ordered In₀.₂₅Ga₀.₂₅Al₀.₅Sb₀.₇₅As₀.₂₅ [Cm] by HSE06 -> volume 28.9 Å³/atom
NiAs-type AlP [P63/mmc], at 8 GPa by LDA -> volume 14.7 Å³/atom
LaScNb2O8 [I-4] by SevenNet-0+D3(BJ) (machine-learned potential) -> volume 12.6 Å³/atom
scheelite-type barium molybdate(VI) [I4₁/a] by r2SCAN -> volume 16.8 Å³/atom [expt.: volume = 16.67 Å³/atom (298 K, diffraction)]
ordered Ba₀.₅Sr₀.₅Al₂O₄ [P1] by HSE06 -> volume 14.4 Å³/atom
LaRh₂B₂O [I4/mmm] by PBEsol -> volume 12.4 Å³/atom
3R-molybdenum(IV) sulfide [R3m], -1.5% axial strain in the [112̄0] direction by GFN1-xTB (tight binding) (remark: doubtful: it relaxed to a cell whose proportions differ from the given one's by over 8%) -> volume 17.6 Å³/atom [expt.: unstrained MoS2 (R3m): volume = 17.61 Å³/atom (diffraction)]
B2 ScZn by r2SCAN -> volume 18.5 Å³/atom [expt.: volume = 18.80 Å³/atom (diffraction)]
Al₂B₃N₅ [I4̄m2], under an applied pressure of 2.5 GPa by SCAN -> volume 7.5 Å³/atom
LaAg₄ [I4/mmm] by HSE12 -> volume 22.4 Å³/atom
A15 wolfram, -0.5% axial strain in the [110] direction by HSEsol+SOC -> volume 15.8 Å³/atom [expt.: unstrained W (Pm-3n): volume = 16.42 Å³/atom (diffraction)]
monoclinic zirconium oxide by PBEsol -> volume 11.6 Å³/atom [expt.: volume = 11.88 Å³/atom (diffraction)]
VRuIrPt [Pmmm] by vdW-DF2 -> volume 15.3 Å³/atom
In₂AlN₂As [P3m1] by PBEsol -> volume 17.3 Å³/atom
Pd₃TeS₃Se₂ [P3m1] by r2SCAN+rVV10+SOC -> volume 19.1 Å³/atom
ilmenite-type magnesium metagermanate [R3̄], +1% axial strain in the [0001] direction by rigid-ion Morse (force field) -> volume 10.0 Å³/atom [expt.: unstrained MgGeO3 (R-3): volume = 9.67 Å³/atom (diffraction)]